We ran r²SCAN on BaRh2Si2 (P21/c) and found that its energy of formation is -0.96 eV per atom.
We ran r²SCAN on Li2SrP2 (I4/mmm) and found that its energy of formation is -0.98 eV per atom.
We ran r²SCAN on Y15NiGe16O56 (Cm) and found that its energy of formation is -2.75 eV per atom.
When NiRu11O48 (P1) is calculated with r2SCAN+rVV10, the energy of formation is -0.57 eV per atom.
When Cu8 Ge1 (I4/mmm) is calculated with PBEsol, the energy of formation is -0.01 eV per atom.
When magnesium diselenite (Pbcn) is calculated with r²SCAN, the energy of formation is -1.42 eV per atom.
We ran r²SCAN on Pd3Pt4Zn (C2/m) and found that its energy of formation is -0.20 eV per atom.
We ran r²SCAN on LiNbO3-type magnesium metagermanate and found that its energy of formation is -2.27 eV per atom. When MgGeO3 (phase not stated) is measured, the formation enthalpy is -1208.3 kJ/mol (298 K).
We ran HSEsol on Ba2SrTeO6 (R-3) and found that its energy of formation is -2.48 eV per atom.
We ran r²SCAN on Ba3 O1 (Cmme) and found that its energy of formation is -1.38 eV per atom.
We ran r²SCAN on Sc6Co5 (I4/mmm) and found that its energy of formation is -0.28 eV per atom.
We ran r²SCAN on Pr1 S3 Si1 (P2_1/c) and found that its energy of formation is -1.58 eV per atom.
When As2 Cr1 Cu1 S6 (P-31c) is calculated with r2SCAN+rVV10, the energy of formation is -0.28 eV per atom.
We ran r2SCAN+rVV10 on Cs1 Dy1 Te3 Zn1 (Cmcm) and found that its energy of formation is -1.31 eV per atom.
We ran r2SCAN+rVV10 on K3Ge(OH)S3·H2O (P-1) and found that its energy of formation is -1.26 eV per atom.
When Al1 Sb1 Te1 (Pnma) is calculated with r2SCAN+rVV10, the energy of formation is -0.32 eV per atom.
When Ge15 S48 Si16 Zn1 (P1) is calculated with r2SCAN+D4, the energy of formation is -0.56 eV per atom.
We ran HSE06 on As1 Ca4 I5 (C2/m) and found that its energy of formation is -1.71 eV per atom.
When Fe13 Ga3 (Amm2) is calculated with r²SCAN, the energy of formation is -0.08 eV per atom.
When Cd5 Dy6 Ru1 (Cmmm) is calculated with r²SCAN, the energy of formation is -0.41 eV per atom.
When Co3Pt4 (I4/mmm) is calculated with r²SCAN, the energy of formation is -0.11 eV per atom.
We ran r2SCAN+rVV10 on strontium hafnium oxide (Cmcm) and found that its energy of formation is -3.71 eV per atom. Experimentally, SrHfO3 (Pnma) has a formation enthalpy of -1784 kJ/mol (298 K, Kubaschewski's thermochemical tables).
We ran r²SCAN on Ge2 Ni5 (P6_3cm) and found that its energy of formation is -0.24 eV per atom.
When Ag16 Co1 Hg8 O32 Si7 (P1) is calculated with r²SCAN, the energy of formation is -1.14 eV per atom.